[r²SCAN] Fe₅Ni intermetallic (space group Cmmm, #65): E_form = -0.05 eV/atom
[r2SCAN+rVV10] RaAg₂GeS₄ (space group I4̄2m, #121): E_form = -0.91 eV/atom
[r²SCAN] ScAgAl2 (space group P4/mmm): E_form = -0.35 eV/atom
[r2SCAN+rVV10] Y5CuTe4 (space group I4/m): E_form = -1.30 eV/atom
[r²SCAN] ZrGa intermetallic (space group I4₁/amd, #141): E_form = -0.73 eV/atom
[r²SCAN] barium zinc antimonide (BaZnSb₂) (space group I4/mmm, #139): E_form = -0.74 eV/atom
[r²SCAN] LaSn₂ intermetallic (space group Cmmm, #65): E_form = -0.71 eV/atom
[r2SCAN+rVV10] Cu₂InAlSe₂S₂ (space group P1, #1): E_form = -0.72 eV/atom
[r²SCAN] lead telluride (PbTe₂) (space group I4/mcm, #140): E_form = -0.28 eV/atom
[r2SCAN+rVV10] olivine-type Mg2SiS4 (space group Pnma): E_form = -1.34 eV/atom
[r²SCAN] Pr₂MgNi₂ intermetallic (space group P4/mbm, #127): E_form = -0.23 eV/atom
[vdW-DF-cx] calcium thallium oxide (Ca₇Tl₃O₂) (space group Cmmm, #65): E_form = -1.32 eV/atom
[r²SCAN] Zn₈TeSe₇ (space group F4̄3m, #216): E_form = -0.80 eV/atom
[r²SCAN] MgAl₂O₄ (magnesium aluminum oxide) (space group Imma, #74): E_form = -3.21 eV/atom [observed: MgAl2O4 (Fd-3m): formation enthalpy -3.404 eV/atom (298 K, NIST-JANAF thermochemical tables)]
[r2SCAN+rVV10] La3Sn (space group Pm-3m): E_form = -0.58 eV/atom
[GGA-PBEsol] indium aluminum nitride (InAl₂N₃) (space group Cmc2₁, #36): E_form = -0.97 eV/atom
[r²SCAN] Ba2PtGe3 (space group P6/mmm): E_form = -0.81 eV/atom
[r²SCAN] aluminum silicide (Al₅Si) (space group P4/mmm, #123): E_form = 0.10 eV/atom
[HSE] SrAg₂GeS₄ (space group I4̄2m, #121): E_form = -0.85 eV/atom
[r²SCAN] scandium iron antimonide (Sc₆FeSb₂) (space group P6̄2m, #189): E_form = -0.60 eV/atom
[HSE] gallium(III) antimonide-I: E_form = -0.25 eV/atom [observed: formation enthalpy -41.8 kJ/mol (298 K)]
[r²SCAN] tantalum vanadium nitride (TaV₂N₃) (space group C2/m, #12): E_form = -1.23 eV/atom
[r²SCAN] ZrHg intermetallic (space group P4/mmm, #123): E_form = -0.25 eV/atom
[rev-vdW-DF2] 3R-MoSe2 (space group R3m): E_form = -0.68 eV/atom [observed: MoSe2 (P63/mmc): formation enthalpy -234.4 kJ/mol (298 K, fluorine combustion calorimetry)]
[r2SCAN+rVV10] bismuth copper tungsten oxide (BiCuW₂O₈) (space group P1̄, #2): E_form = -1.92 eV/atom
[r²SCAN] BaSrZnWO₆ (space group F4̄3m, #216): E_form = -2.70 eV/atom
[r2SCAN+rVV10] Au₃InBi₂ intermetallic (space group Cmcm, #63): E_form = -0.09 eV/atom
[r²SCAN] tantalum niobium germanide (Ta₄NbGe₃) (space group I4/mcm, #140): E_form = -0.44 eV/atom
[r²SCAN] thulium nickel silicide (TmNiSi₂) (space group Cmcm, #63): E_form = -0.86 eV/atom
[r2SCAN+rVV10] InSb3S6 (space group Cmc21): E_form = -0.33 eV/atom
[r2SCAN+rVV10] ZrZn (space group Pm-3m): E_form = -0.32 eV/atom
[HSE06+D3] LaHI2 (space group P63/mmc): E_form = -1.51 eV/atom